First-principles data

PBE gives orthorhombic Al2InLu2As(010) surface (Amm2) (film 4.2 angstroms in thickness) an average distance from each atom to its closest neighbor of 2.824 Å, a slab thickness between the outermost nuclei of 2.758 Å and a separation of the closest pair of atoms of 2.687 Å.

PET-OMat-S (machine-learned potential) predicts that the (110) surface of Ti2GaAl (Pmmm) (9.2 Å film) has a surface energy per unit area of 1.52 J m⁻².

PBEsol gives AlGaP2 (P-4m2) a largest normal-mode wavenumber at the simulation cell's Brillouin-zone center of 434.4 cm⁻¹.

LDA gives the (110) surface of HgTe (F-43m) (9.2 Å film) a VBM depth below vacuum of 5.18 eV. In experiments on HgTe (F-43m), the ionisation energy is 5.5 eV (photoelectric threshold).

PW91 gives cubic perovskite CaCsF3 a modulus of rigidity (Hill average) of 28.15 GPa, a Hill-averaged Young's modulus of 71.28 GPa, an elastic modulus C11 of 100.4 GPa, an elastic modulus C12 of 25.98 GPa and an elastic modulus C44 of 23.34 GPa. When it is measured, the shear modulus is 30.6 GPa (Voigt average of measured elastic constants), the C11 is 102 GPa, the C12 is 25.3 GPa and the C44 is 25.5 GPa.

r²SCAN+SOC predicts that the (100) surface of TiZnTe4 (P2/m) (17.7 Å film) has a N(E) within ~0.2 eV of EF of 0.448 states/eV per atom.

AM05 gives cubic Sr(311) surface (Im-3m) (film 9.4 angstroms in thickness) (remark: doubtful: it includes the strain energy of another functional's geometry) a surface energy per unit area of 0.66 J m⁻².

r2SCAN predicts that tetragonal Li2NbTi (P4/mmm) has a N(E) within ~0.4 eV of EF of 0.721 states/eV per atom and a largest normal-mode wavenumber at the simulation cell's Brillouin-zone center of 467.0 cm⁻¹.

RPBE predicts that the (110) surface of B2 ScAl (Pm-3m) (16.6 Å film) has a vacuum work function of 3.62 eV.

PET-OMat-S (machine-learned potential) gives WMoO5 (Amm2) an atomic volume of 14.1 Å³ per atom.

PET-OMat-S (machine-learned potential) gives a neutral Al vacancy (site 3 of 3) in InGa2Al3N6 (P3m1) (36-atom cell, from the pure elements) a formation energy of 8.67 eV.

PBE predicts that rutile SnO2 (P42/mnm) has an E_form of -1.64 eV atom⁻¹. Measurements on it find a formation enthalpy of -580.7 kJ/mol (tetragonal, 298 K).

PBE gives orthorhombic Ge2N2O(010) surface (Cmc21) (film 5.8 angstroms in thickness) an electron affinity (EA) of 4.85 eV.

r2SCAN predicts that hexagonal Ni3Pd3GeSi2 (P-6) has a N(E) within ~0.4 eV of EF of 0.238 states/eV per atom.

PBEsol predicts that a substitutional In impurity at the Ge site (In(Ge)) (4-fold site) in rhombohedral Ge2SiN4 (R3m) (1 out of 8) has a substitutional energy of 2.88 eV.

PBE predicts that lonsdaleite Ge(11-20) surface (16.2 Å thick hydrogen-passivated film) has a VBM depth below vacuum of 4.26 eV.

PBE gives the (11-20) surface of KYS2 (R-3m) (4.1 Å film) an electron affinity (EA) of 2.31 eV.

revPBE predicts that cubic BiRb2AsO6 (Fm-3m) has an atomic volume of 15.3 Å³ per atom.

LDA predicts that hexagonal close-packed Ni(0001) surface (film 12.1 angstroms in thickness) has a surface energy per unit area of 2.41 J m⁻². Measurements on Ni (Fm-3m) find a mean surface energy of 2.28 J/m² (solid-vapor surface).

PBEsol predicts that monoclinic V2MgO6(010) surface (C2/m) (film 5.2 angstroms in thickness) has a VBM depth below vacuum of 7.67 eV.

r2SCAN gives Al substituting for Si in orthorhombic PtSi (Pnma) (1 in 16) a substitutional energy of -1.07 eV.

PET-OMAD-S (machine-learned potential) predicts that rock-salt BiLu(001) surface (Fm-3m) (film 15.5 angstroms in thickness) has a surface energy per unit area of 0.34 J m⁻².

LDA gives the (110) surface of LaOF (F-43m) (8.2 Å film) an electron affinity (EA) of 1.22 eV.

r2SCAN gives Hg substituting for Tl in Li3TlTe3 (Pm-3m) (1 in 4) an a of 5.966 Å, an average of the 6 shortest interatomic distances from the doping site of 2.925 Å and a volume change per atom of -1.577 %.

PBEsol gives the (010) surface of NbWMo2 (Cmmm) (9.0 Å film) a N(E) within ~0.2 eV of EF of 0.762 states/eV per atom.

PBE predicts that monoclinic PtCoTi2Si2(010) surface (P21/m) (film 3.7 angstroms in thickness) has a N(E) within ~0.2 eV of EF of 0.722 states/eV per atom.

PBE predicts that the neutral P vacancy (V(P)) (next to 3 Al and 1 Ga) in orthorhombic GaAl7P4As4 (Pmm2) (32-atom supercell, referenced to the pure elements) has a formation energy of 4.03 eV.

PBE predicts that the (0001) surface of delta-Al3Ni2 (P-3m1) (4.9 Å film) has an average distance from each atom to its closest neighbor of 2.445 Å, a slab thickness between the outermost nuclei of 3.264 Å and a separation of the closest pair of atoms of 2.439 Å.

PBE+D3(BJ) predicts that a sheet of ZrSSe (P3m1) (1 layer) has a hole effective mass (harmonic mean over directions) of 0.203 m_e.

r2SCAN predicts that monoclinic Al6P3SbAs2 (Pm) has a hole effective mass (harmonic mean over directions) of 0.321 m_e and a formation energy referenced to the Pm phases of Al2PAs and Al2PSb of 14.10 meV atom⁻¹.

PBE predicts that Pt2Mo-type Ni2V(010) surface (Immm) (film 7.1 angstroms in thickness) has a vacuum work function of 4.49 eV.

PBE predicts that orthorhombic GeSi3(110) surface (Pmn21) (10.4 Å thick hydrogen-passivated film) has a calculated E_gap of 1.36 eV.